Simulation summary

According to PBE, SnP3 in R-3m (+3% uniaxial deformation along [0001]) has a V/N of 22 Å3/atom. In the lab, unstrained SnP3 (R-3m) shows a volume of 20.65 Å³/atom (diffraction).
At the AM05 level, Ru5Rh in P-3m1 (ε_biax = +2.4% in the (0001) plane, all other strains zero) shows an electronic density of states near the Fermi level (within about 0.4 eV) of 0.953 states/eV per atom, an E(ε) − E(0) of 37.49 meV atom⁻¹ and an average in-plane stress (σxx + σyy)/2 (tensile > 0) of 16.92 GPa.
According to PBE, Ba2ZrTiO6 in Pmm2 (biaxial ε∥ = +3%, (001) plane) has a d_max from Ti to its first coordination shell of 2.137 Å and a (001) out-of-plane strain of -2.106 %.
According to AM05, ScTaO4 in I-4m2 has a V/N of 13 Å3/atom.
At the PBE0@PBE level, cotunnite-type SrH2 in Pnma shows a theoretical E_gap of 4.8 eV.
According to PBE, a sheet of WPI (+1.5% biaxial strain in its plane) has a mean nearest-neighbour distance of 2.580 Å, a thickness excluding van der Waals radii of 3.417 Å, a minimum first-shell distance around W of 2.424 Å and a d_max from W to its first coordination shell of 2.424 Å.
According to PBEsol, ordered CdSe0.5Te0.5 in R3m has a ΔHf of -0.5 eV atom⁻¹.
At the SCAN level, Mg3As2 in Pn-3m (biaxial ε∥ = +1.6%, (001) plane) shows a theoretical direct gap Eg,dir of 1.155 eV. Experiment gives unstrained Mg3As2 (cubic, Ia-3) a band gap of 2.6 eV.
At the rev-vdW-DF2 level, CdSiSe2 in P-6m2 (with the lattice vectors of CdSiS2) shows a mean nearest-neighbour distance of 2.461 Å and an average Se-site bond length (first coordination sphere) of 2.411 Å.
At the PET-MAD-S 1.6 (machine-learned potential) level, tetragonal PbTiO3 shows a V/N of 13 Å3/atom. In the lab, PbTiO3 (P4mm) shows a volume of 12.68 Å³/atom (298 K, diffraction).
At the PBEsol level, stannite-type Cu2MnSnS4 shows a magnetic moment per atom of 0.6 Bohr magnetons per atom. As measured, it has a saturation moment per atom of 0.5875 μB (in a saturating field, 1.4 K, vibrating-sample magnetometry).
According to PBE, NbVN2 in Pmm2 (-1.5% uniaxial strain along [100], other dimensions held) has an electronic density of states near the Fermi level (within about 0.4 eV) of 0.179 states/eV per atom.
According to PBEsol, L11 NiCu in R-3m (remark: doubtful: the average over energy may be far from the value at the Fermi level itself, and can even change the other way) has an electronic density of states near the Fermi level (within about 0.2 eV) of 0.904 states/eV per atom.
According to PBE, tetragonal HfO2 has a ΔHf of -3.6 eV atom⁻¹. In experiments on HfO2 (phase not stated), the formation enthalpy is -1113 kJ/mol (298 K).
At the SevenNet-0 (machine-learned potential) level, La2WO6 in P212121 (+1% uniaxial strain along [010]) shows an E(ε) − E(0) of 0.509 meV atom⁻¹ and a longitudinal stress in uniaxial tension (+) or compression (−) of 1.071 GPa.
According to MS2, LaYB4C4 in P4/m has an electronic density of states near the Fermi level (within about 0.2 eV) of 0.189 states/eV per atom.